First-principles data

ε-Ag3Sn (+1.6% biaxial strain in the (010) plane) was studied in CHGNet 0.3.0 (machine-learned potential), where its volume equals 19.7 Å³/atom. In experiments on unstrained Ag3Sn (Pmmn), the volume is 18.49 Å³/atom (diffraction).
Within WC, cubic HfO2 (space group Fm-3m) is found to have a volume of 10.7 Å³/atom. Experiment gives it a volume of 11.15 Å³/atom (diffraction).